{"formula": "CdZn₂Te₃", "sg": "Imm2, no. 44", "case": "temperature: 300", "xc": "r2SCAN+rVV10", "c-axis κ_lat at 300 K from first-principles Boltzmann transport (r²SCAN) [W/(m·K)]": 6.76}
{"formula": "MgCr2Se4", "sg": "C2/m", "xc": "r2SCAN meta-GGA", "average volume per atom [Å³ per atom]": 20.9}
{"formula": "MgVO3", "sg": "Cmcm", "xc": "r2SCAN, with HSE06's ε∞", "highest optical phonon frequency for q → 0 including the nonanalytic term [cm^-1]": 1086, "birefringence in the static limit": 0.442}
{"formula": "La₃As₂Te", "sg": "P3̄m1, no. 164", "xc": "r2SCAN meta-GGA", "total magnetic moment per atom [μ_B/atom]": 0.00}
{"formula": "Na₄Sr₂MgSi₂N₆", "sg": "C2/m, no. 12", "xc": "r2SCAN meta-GGA", "shear modulus of elasticity [GPa]": 56, "tensile modulus [GPa]": 137}
{"formula": "K₂MnBr₅", "sg": "I4mm, no. 107", "xc": "HSE06, on the structure from r2SCAN+rVV10, of the electrons alone, at long wavelengths", "Δn": 0.337, "index of refraction": 2.002}
{"formula": "Zn₂Si₂AsP₃", "sg": "C2, no. 5", "xc": "HSE06 hybrid DFT", "theoretical energy band gap [eV]": 1.90}
{"formula": "zinc-blende InAs", "sg": "F-43m", "xc": "r2SCAN+rVV10", "average volume per atom [Å³ per atom]": 28.1, "expt.": "volume 27.79 Å³/atom (diffraction)"}